WC run on In2TlCsI4 (P2/m, no. 10), neutral iodine vacancy defect (Vac(I)) (next to 1 Cs, 3 In and 2 Tl), 32-atom cell finished: net spin moment of the cell = 0.998 μB, largest spin moment on one atom = 0.253 μB
PBEsol run on Hf2CN (R3m, no. 160), boron atom occupying a carbon lattice site (B(C)), 1 in 7 finished: substitution energy = 1.46 eV
r2SCAN run on Ba2ScZrO6 (Fm-3m) finished: density of states within about 0.4 eV of the Fermi level = 0.711 states/eV per atom
PBEsol run on NbMo3As6 (Cm) finished: density of states within about 0.4 eV of the Fermi level = 0.434 states/eV per atom
PBEsol run on CuCaF6 (R-3, no. 148), neutral interstitial hydrogen atom (H(i)), 32-atom cell, from the pure elements finished: formation energy = -2.68 eV
HSE06 run on L12 Cu3Au, beryllium atom occupying a gold lattice site (Be(Au)), 1 in 8 finished: substitution energy = 0.80 eV
HISS run on PbSn3Ni8Yb4 (P4/mmm, no. 123) (remark: doubtful) finished: density of states within about 0.4 eV of the Fermi level = 0.470 states/eV per atom
PBEsol0 run on ferroelectric TaLiO3 (R3c, no. 161), selenium atom occupying an oxygen lattice site (Se(O)), 1 in 24 finished: computed widest gap near the Fermi level = 3.723 eV, computed gap between filled and empty levels = 3.723 eV; vs measured: undoped TaLiO3 (R3c): band gap = 4.71 eV (UV absorption edge)
HSE06 run on ZrCuSn (P63mc), neutral Cu vacancy, 36-atom cell, from the pure elements (remark: doubtful: it includes the strain energy of another functional's geometry) finished: formation energy = 0.58 eV
PET-OMat-S (machine-learned potential) run on Ni2Y2Te (P-6m2, no. 187), neutral interstitial nickel (Ni(i)), 35-atom cell, from the pure elements finished: formation energy = 0.50 eV
r²SCAN+SOC run on CrNb3 (Fm-3m, no. 225), (110) slab, 4.5 Å film finished: density of states within about 0.2 eV of the Fermi level = 1.481 states/eV per atom
PBEsol run on VTiZr2N4 (R3m, no. 160), iron atom occupying a vanadium lattice site (Fe(V)), 1 in 4 (remark: doubtful: the cells may differ in a second way, such as a distortion that only some of them made, so their differences needn't come from the stated change) finished: substitution energy = 2.40 eV